Simulation summary

In experiments on undoped CdIn2Te4 (I-4), the band gap is 1.2 eV (295 K, photocurrent spectroscopy). A neutral interstitial Li atom in defect chalcopyrite cadmium indium telluride [I-4] (35-atom simulation cell) was studied in PBE+D3(BJ), where its computed widest gap near the Fermi level equals 0.735 eV and its computed gap between filled and empty levels equals 0.000 eV.
Within PBEsol+U, the (100) surface of CoNbO4 [C2/m] (17.3 Å film) (remark: doubtful: it includes the strain energy of another functional's geometry) is found to have a surface energy of 1.42 J/m2.
Within SCAN, a (11-20) slab of GaAl4P5 (gallium aluminum phosphide) [R3m] (film thickness 3.9 Å) is found to have an electron affinity of 3.73 eV.
Within PBE+D3(BJ), N substituting for O (site 1 of 3) in SeO2 (selenium dioxide) [Pmc21] (substituted fraction x = 1/16) is found to have a net spin moment of the cell of 1 μB and a largest spin moment on one atom of 0.522 μB.
Within SCAN, Si substituting for Ga in Al2InGaO6 [R3] (1 in 4) (remark: doubtful: it includes the strain energy of another functional's geometry) is found to have a substitution energy of 0.30 eV.
As measured, bulk Ge2SSe (alloy, Pnma) has a smallest direct gap of 1.38 eV (polarised absorption and photoreflectance). A 2D sheet of Ge2SSe [P21/m] (1 ML) was studied in HSE06@PBE, where its computed smallest direct gap equals 2.007 eV.
Within GGA-PBE, GeSiO4 [P21] (remark: doubtful) is found to have a hole mass (harmonic mean over directions) of 2.884 m_e.
Measurements on Bi (phase not stated) find a mean surface energy of 0.5 J/m² (513 K). The (0001) surface of rhombohedral Bi [R-3m] (11.6 Å film) was studied in LDA (remark: doubtful: it includes the strain energy of another functional's geometry), where its surface energy equals 0.32 J/m2.